First-principles data

When Ca2AgAlS4 in No. 121 is calculated with GW (G0W0@r2SCAN), the calculated electronic band gap is 3.52 eV.
When magnesite (MgCO3) in No. 167 (-3% strain applied along the [1-100] axis) is calculated with hybrid DFT (HSE06), the calculated electronic band gap is 7.06 eV.
When PdAlTe4 in C2/m (-0.8% biaxial strain in the (001) plane) is calculated with r2SCAN+SOC, the calculated electronic band gap is 0.00 eV.
When Ba3SrC8 in C2 (+1.8% shear strain between [100] and [010]) is calculated with r2SCAN+SOC, the calculated electronic band gap is 2.53 eV.
We ran hybrid DFT (HSE06) on YCu in No. 194 (cell parameters taken from YPt) and found that its calculated electronic band gap is 0.00 eV. Experiment gives unstrained YCu (B2 (CsCl type), Pm-3m) a band gap of 0 eV (a metal, no gap).
We ran hybrid DFT (HSE06) on Nb2Cu in P4/nmm (on the lattice of Nb2Au) and found that its calculated electronic band gap is 0.00 eV.
We ran HSEsol on Tl3TeBr in No. 12 (-3% isotropic strain within the (100) plane) and found that its calculated electronic band gap is 0.82 eV.
We ran DFT (r2SCAN) on Ca2InGaN2 in No. 99 (under 6 GPa) and found that its calculated electronic band gap is 0.00 eV.
When ordered Ta1.5Nb1.5Ir in No. 155 is calculated with HSEsol+SOC, the calculated electronic band gap is 0.00 eV.
We ran B1WC on ordered Sn0.125Si0.875 in No. 6 (remark: doubtful) and found that its calculated electronic band gap is 0.57 eV.
We ran HSE06+D3(BJ) on GeInSbSe in No. 156 and found that its calculated electronic band gap is 0.40 eV.
When Sn2PbSi5 in No. 111 is calculated with HISS, the calculated electronic band gap is 0.75 eV.
We ran GLLB-SC on K2Li4BiSb in No. 25 (-0.75% strain applied along the [001] axis) and found that its calculated electronic band gap is 1.79 eV.
We ran GW (G0W0@PBEsol) on LaTaN2O in Pmc21 and found that its calculated electronic band gap is 1.83 eV. Experimentally, LaTaN2O (monoclinic perovskite, C2/m) has a band gap of 1.95 eV (powder, UV-vis diffuse reflectance).
When FrAu3S2 in No. 164 (cell parameters taken from FrAg3S2) is calculated with DFT (r2SCAN), the calculated electronic band gap is 1.90 eV.
When Al2Ga3N4P in No. 44 is calculated with GW (G0W0@r2SCAN), the calculated electronic band gap is 1.50 eV.